DFT results

Compound & Space group & Case & Functional & Result & measured \\
\hline
Hg$_4$CdS$_5$ & I-4m2, no. 119 & under uniaxial strain of +3% in the [110] direction & Stillinger-Weber (force field) & volume per atom 25.3 Å³/atom & - \\
SnO & Cmce, no. 64 & optimized from Cmce configuration 1 & HSE06 & calculated energy band gap 1.89 eV & SnO (P4/nmm): band gap 0.7 eV (indirect, approximate) \\
InAgTe$_2$ & R-3m, no. 166 & - & PBEsol & polycrystalline longitudinal elastic wave velocity v$_l$ 3.507 km s⁻¹; transverse elastic wave velocity in the polycrystal 1.760 km s⁻¹; Debye temperature (elastic) 198.2 K & InAgTe2 (I-42d): transverse speed of sound 1.504 km/s (polycrystal, 295 K, ultrasonic pulse-echo); InAgTe2 (chalcopyrite, I-42d): Debye temperature 156 K (calorimetric, 0 K value, low-temperature specific heat); InAgTe2 (diamond-like, I-42d): longitudinal speed of sound 3.159 km/s (ceramic, ultrasonic resonance interference) \\
InGa2Sb3 & Imm2 & - & PET-OMAD-S (machine-learned potential) & wavenumber of the lowest-lying optical phonon at the Brillouin zone centre (negative if imaginary) 40.83 cm-1 & - \\
PtZrS$_4$ & P2/m, no. 10 & -3% equibiaxial strain in (100), other strain components zero & PBE+D3(BJ) & harmonic average of the effective mass of holes over crystal directions 0.475 m₀; ΔE vs. the undeformed cell 19.56 meV per atom; half-trace of the in-plane stress tensor (compression negative) -5.351 GPa & - \\
BaPSe$_3$ & P2$_1$/c, no. 14 & under uniaxial strain of -0.8% in the [001] direction & PBE & lattice parameter along the a axis 7.136 Å; b 8.174 Å; lattice constant c 12.38 Å; ρ 4.478 g cm⁻³; mean NN distance 2.433 Å; smallest first-neighbour distance of phosphorus 2.201 Å & BaPSe3 (P21/c): a = 7.046 Å (single crystal, single-crystal X-ray diffraction, on the paper's own axes) \\
HfZrO4 & - & sheet & PBEsol & E$_{vac}$ − E$_{VBM}$ 7.90 eV & - \\
SiGe$_5$N$_8$ & Pm, no. 6 & strained +2.25% in shear between [010] and [001] & PBEsol & conduction-band effective mass 0.29 m₀ & - \\